DFT results

Formula & Space group & System & Method & Remark & Result & observed \\
\hline
rhombohedral Co1 Nb2 Ni3 & #166 & - & r²SCAN & - & lowest optical phonon at the zone centre (negative if imaginary) -25.46 cm⁻¹ & - \\
tetragonal Cr1 N1 & #139 & - & vdW-DF-cx & - & volume 8.6 Å³/atom & Cr1 N1 (Fm-3m): volume 8.92 Å³/atom (diffraction) \\
Sc3Rh3Ge2Si & P-62m & - & GGA-PBEsol & - & formation energy -1.11 eV/atom & - \\
tetragonal C1 Cl4 & #121 & - & DD-r2SCANH & - & calculated band gap 8.73 eV & - \\
tetragonal As3 Bi4 Hf4 Sb1 & #107 & - & revTPSS & doubtful: it includes the strain energy of another functional's geometry & formation energy -0.23 eV/atom & - \\
tetragonal Pd3 V1 & #123 & - & r²SCAN & - & volume 14.4 Å³/atom & Pd3 V1 (I4/mmm): volume 14.34 Å³/atom (diffraction) \\
rhombohedral Cd1 S3 Te2 Zn4 & #160 & at a pressure of 1 GPa & HSE12s & - & lowest optical phonon at the zone centre (negative if imaginary) 29.19 cm⁻¹ & - \\
rhombohedral As2 O7 Sc2 Sr1 & #155 & - & r2SCAN+D3(BJ) & - & mean electron effective mass 5.10 m_e & - \\
tetragonal Ga1 Lu1 N1 Y2 & #123 & at the lattice parameters of Y2ScGaN & r2SCAN+SOC & - & density of states within about 0.2 eV of the Fermi level 0.379 states/eV per atom & - \\
orthorhombic Cl2 Li1 O4 Sb3 & #38 & under biaxial strain of +3% in the (100) plane & r²SCAN & - & energy relative to the unstrained cell 11.84 meV/atom; mean in-plane stress, positive in tension 3.504 GPa & - \\
trigonal Cd1 Mg1 S1 Se1 & #156 & - & LDA & - & calculated band gap 1.19 eV & - \\
tetragonal Al3 Co2 & #139 & - & PET-OMat-S (machine-learned potential) & - & formation energy -0.49 eV/atom & - \\
monoclinic Al1 N2 Sc1 & #12 & - & TASK & - & calculated smallest direct gap 2.606 eV & - \\
monoclinic N2 O1 Zr2 & #12 & - & LAK & doubtful: it includes the strain energy of another functional's geometry & formation energy -2.34 eV/atom & - \\
RbKPtH2 & R3m & - & LDA & - & elastic constant C33 33.97 GPa; elastic constant C44 5.65 GPa; Poisson's ratio (Hill average) 0.347; longitudinal speed of sound in a polycrystal 2.479 km/s; transverse speed of sound in a polycrystal 1.199 km/s; elastic Debye temperature 138.6 K & - \\
tetragonal Ge2 Ta1 Ti1 V2 & #99 & - & MS-B86bl & - & volume 15.0 Å³/atom & - \\
SrHg2Ge2 & I4/mmm & - & OFR2 & - & density of states within about 0.2 eV of the Fermi level 0.371 states/eV per atom & - \\
trigonal S1 Te1 W1 & #164 & under biaxial strain of +0.8% in the (0001) plane & PBEsol on HSE06 bands + SOC & - & electron mobility at 300 K (mean over directions) 91.61 cm²/(V s); electron mobility at 300 K (in the strained plane, on average) 100.8 cm²/(V s); electron mobility at 300 K (normal to the strained plane) 73.14 cm²/(V s); hole mobility at 300 K (mean over directions) 151.5 cm²/(V s); hole mobility at 300 K (in the strained plane, on average) 224.8 cm²/(V s); hole mobility at 300 K (normal to the strained plane) 4.842 cm²/(V s) & - \\
MgLaNS & R3m & - & PET-MAD-S 1.6 (machine-learned potential) & doubtful: the cell is unstable against strain in DFT & elastic constant C11 104.8 GPa; elastic constant C12 106.5 GPa; elastic constant C13 47.80 GPa; elastic constant C33 155.8 GPa; elastic constant C44 41.15 GPa & - \\
YTiNO2 & I212121 & - & mBEEF & - & hole mass (harmonic mean over directions) 0.883 m_e & - \\
rhombohedral Co4 Ga3 Mn1 & #166 & -3.6% equibiaxial strain in (0001), other strain components zero & LDA & - & net magnetic moment 0.54 μB/atom & - \\
monoclinic Ge2 S1 Se3 Sn2 & #6 & under biaxial strain of +3% in the (001) plane & r2SCAN+rVV10 & - & lowest optical phonon at the zone centre (negative if imaginary) 38.66 cm⁻¹ & - \\
trigonal Mo2 S7 Se1 W2 & #156 & under biaxial strain of +1.5% in the (0001) plane & rVV10 & - & energy relative to the unstrained cell 6.589 meV/atom; mean in-plane stress, positive in tension 3.639 GPa & - \\
tetragonal Mg1 Y2 Zn1 & #123 & - & HSE & - & volume 25.5 Å³/atom & - \\